1. Ga8Te3Se3S2 (Pm): rSCAN calculated smallest direct gap 1.063 eV
2. MgSiN2 (P3m1): hybrid DFT (HSE06) calculated smallest direct gap 2.748 eV; vs experiment: MgSiN2 (Pna21): smallest direct gap = 6.35 eV (film, optical transmittance)